DFT-r2SCAN gives B19 AuTi (#51) (+0.5% equibiaxial strain in (001)) a unit-cell edge length a of 4.630 Å, a unit-cell parameter b of 2.976 Å, a c-axis lattice parameter of 4.919 Å, a ρ of 12.00 g/cm³, a mean nearest-neighbour (NN) spacing of 2.841 Å and a d_min(Au–first shell) of 2.841 Å. Experimentally, AuTi (Pmma) has a = 4.632, b = 2.949, c = 4.886 Å (polycrystal, 300 K, X-ray diffraction, on the paper's own axes).
DFT-r2SCAN gives rhombohedral ordered Sn₀.₈₇₅Si₀.₁₂₅ (#160) (+0.75% equibiaxial strain in (112̄0)) a unit-cell edge length a of 4.568 Å, a c-axis lattice parameter of 44.94 Å, a ρ of 5.302 g/cm³, a mean nearest-neighbour (NN) spacing of 2.756 Å, a d_min(Si–first shell) of 2.621 Å and a longest Si bond length in the first coordination shell of 2.750 Å.
DFT-r2SCAN gives Rh2In3 (P-3m1) a unit-cell edge length a of 4.488 Å, a c-axis lattice parameter of 5.493 Å, a ρ of 9.536 g/cm³, a mean nearest-neighbour (NN) spacing of 2.723 Å, a d_min(Rh–first shell) of 2.719 Å and a longest Rh bond length in the first coordination shell of 3.072 Å.
DFT-r2SCAN gives monoclinic ordered Ba₀.₂₅Sr₀.₅Ca₀.₂₅Se (#10) a unit-cell edge length a of 7.710 Å, a unit-cell parameter b of 4.452 Å, a c-axis lattice parameter of 7.719 Å, a ρ of 4.443 g/cm³, a mean nearest-neighbour (NN) spacing of 3.120 Å and a conventional unit cell angle β of 109.4 degrees.
DFT-r2SCAN predicts that antiperovskite Mg₃NSb has a unit-cell edge length a of 4.340 Å, a ρ of 4.238 g/cm³, a mean nearest-neighbour (NN) spacing of 2.350 Å, a d_min(N–first shell) of 2.170 Å and a longest N bond length in the first coordination shell of 2.170 Å.
DFT-r2SCAN gives tetragonal ordered AlP₀.₂₅As₀.₇₅ (#115) a unit-cell edge length a of 3.978 Å, a c-axis lattice parameter of 11.24 Å, a ρ of 3.394 g/cm³, a mean nearest-neighbour (NN) spacing of 2.429 Å, a d_min(As–first shell) of 2.449 Å and a longest As bond length in the first coordination shell of 2.450 Å.
DFT-r2SCAN gives monoclinic B₅P₂AsBi₂ (#5) (at 20 GPa) a unit-cell edge length a of 10.57 Å, a unit-cell parameter b of 4.747 Å, a c-axis lattice parameter of 7.468 Å, a ρ of 7.597 g/cm³, a mean nearest-neighbour (NN) spacing of 1.974 Å and a d_min(Bi–first shell) of 2.228 Å.
DFT-r2SCAN gives triclinic Mo₄Ta (#2) a unit-cell edge length a of 3.180 Å, a unit-cell parameter b of 5.267 Å, a c-axis lattice parameter of 5.267 Å, a ρ of 11.69 g/cm³, a mean nearest-neighbour (NN) spacing of 2.739 Å and a mean interatomic distance between tantalum and its 8 nearest neighbouring atoms of 2.773 Å.
DFT-r2SCAN gives tetragonal ordered MgS₀.₄Te₀.₆ (#119) a unit-cell edge length a of 4.397 Å, a c-axis lattice parameter of 29.77 Å, a ρ of 3.280 g/cm³, a mean nearest-neighbour (NN) spacing of 2.634 Å, a d_min(Mg–first shell) of 2.490 Å and a longest Mg bond length in the first coordination shell of 2.776 Å.
DFT-HSE06 predicts that monoclinic Nb₂AlLuO₈ (#8) has a unit-cell edge length a of 12.72 Å, a unit-cell parameter b of 3.855 Å, a c-axis lattice parameter of 6.790 Å, a ρ of 5.372 g/cm³, a mean nearest-neighbour (NN) spacing of 1.904 Å and a conventional unit cell angle β of 106.7 degrees.
DFT-r2SCAN gives monoclinic ZrS₂ (#12) a unit-cell edge length a of 18.90 Å, a unit-cell parameter b of 3.712 Å, a c-axis lattice parameter of 5.946 Å, a ρ of 3.711 g/cm³, a mean nearest-neighbour (NN) spacing of 2.540 Å and a conventional unit cell angle β of 90.74 degrees. In experiments on ZrS2 (hexagonal, P-3m1), the density is 3.82 g/cm³ (298 K).
DFT-r2SCAN gives trigonal FeV₂ (#164) (at 7.5 GPa) a unit-cell edge length a of 4.033 Å, a c-axis lattice parameter of 4.927 Å, a ρ of 7.548 g/cm³, a mean nearest-neighbour (NN) spacing of 2.444 Å, a d_min(Fe–first shell) of 2.435 Å and a longest Fe bond length in the first coordination shell of 2.492 Å.
DFT-PBEsol predicts that GaAl2PAs2 (I-4m2) has a unit-cell edge length a of 3.967 Å, a c-axis lattice parameter of 16.77 Å, a ρ of 3.831 g/cm³ and a mean nearest-neighbour (NN) spacing of 2.417 Å.
DFT-HSE06 predicts that rhombohedral Al₇As₂Sb₅ (#160) has a unit-cell edge length a of 4.268 Å, a c-axis lattice parameter of 73.18 Å, a ρ of 4.089 g/cm³, a mean nearest-neighbour (NN) spacing of 2.579 Å, a d_min(As–first shell) of 2.470 Å and a longest As bond length in the first coordination shell of 2.567 Å.
DFT-HSE06 gives BeCdSi2As4 (I-4) (-1.5% uniaxial strain along [001]) a unit-cell edge length a of 5.618 Å, a c-axis lattice parameter of 10.76 Å, a ρ of 4.667 g/cm³, a mean nearest-neighbour (NN) spacing of 2.353 Å, a d_min(Si–first shell) of 2.350 Å and a longest Si bond length in the first coordination shell of 2.382 Å.
DFT-r2SCAN gives monoclinic V₅Nb (#12) a unit-cell edge length a of 7.443 Å, a unit-cell parameter b of 4.296 Å, a c-axis lattice parameter of 5.281 Å, a ρ of 6.836 g/cm³, a mean nearest-neighbour (NN) spacing of 2.559 Å and a mean interatomic distance between niobium and its 8 nearest neighbouring atoms of 2.646 Å.
DFT-PBEsol gives tetragonal SnCo₂Sc₃ (#123) a unit-cell edge length a of 3.069 Å, a c-axis lattice parameter of 10.85 Å, a ρ of 6.035 g/cm³, a mean nearest-neighbour (NN) spacing of 2.725 Å and a mean interatomic distance between cobalt and its 13 nearest neighbouring atoms of 2.830 Å.
DFT-PBEsol gives trigonal Cd₂CaAs₂ (#164) a unit-cell edge length a of 4.378 Å, a c-axis lattice parameter of 7.082 Å, a ρ of 5.858 g/cm³ and a mean nearest-neighbour (NN) spacing of 2.761 Å. Experimentally, it has a = 4.391, c = 7.184 Å (CaAl2Si2 type, X-ray diffraction) and a density of 5.74 g/cm³ (CaAl2Si2 type, X-ray density, X-ray diffraction).
DFT-r2SCAN predicts that orthorhombic Ru₃CoY₂P₄ (#21) (-1% equibiaxial strain in (001)) has a unit-cell edge length a of 5.544 Å, a unit-cell parameter b of 9.512 Å, a c-axis lattice parameter of 5.628 Å, a ρ of 7.428 g/cm³, a mean nearest-neighbour (NN) spacing of 2.436 Å and a d_min(Co–first shell) of 2.284 Å.
DFT-r2SCAN gives Tl2ZrCl4IBr (Cm) a unit-cell edge length a of 13.17 Å, a unit-cell parameter b of 7.182 Å, a c-axis lattice parameter of 7.343 Å, a ρ of 4.867 g/cm³, a mean nearest-neighbour (NN) spacing of 2.727 Å and a conventional unit cell angle β of 123.5 degrees.
DFT-r2SCAN predicts that hexagonal Ni₃ScB₂ (#191) has a unit-cell edge length a of 4.804 Å, a c-axis lattice parameter of 3.092 Å, a ρ of 6.521 g/cm³, a mean nearest-neighbour (NN) spacing of 2.193 Å and a mean interatomic distance between nickel and its 4 nearest neighbouring atoms of 2.077 Å.
r²SCAN+D3(BJ) gives 3R-InSe a unit-cell edge length a of 4.024 Å, a c-axis lattice parameter of 25.31 Å, a ρ of 5.442 g/cm³, a mean nearest-neighbour (NN) spacing of 2.645 Å, a d_min(In–first shell) of 2.644 Å and a longest In bond length in the first coordination shell of 2.787 Å. In the lab, it shows a = 4.005, c = 24.96 Å (rhombohedral, X-ray diffraction) and a density of 5.53 g/cm³ (rhombohedral).
DFT-r2SCAN gives rhombohedral PbMgF₆ (#148) (remark: doubtful) a unit-cell edge length a of 5.185 Å. Measurements on it find a = 5.25, c = 13.96 Å.
DFT-r2SCAN predicts that hexagonal AlB₂ (#191) has a unit-cell edge length a of 2.994 Å, a c-axis lattice parameter of 3.268 Å, a ρ of 3.182 g/cm³, a mean nearest-neighbour (NN) spacing of 1.945 Å and a mean interatomic distance between aluminum and its 12 nearest neighbouring atoms of 2.378 Å. In the lab, AlB2 (P6/mmm) shows a = 3.005, c = 3.25 Å (hexagonal) and a density of 3.19 g/cm³ (hexagonal, X-ray).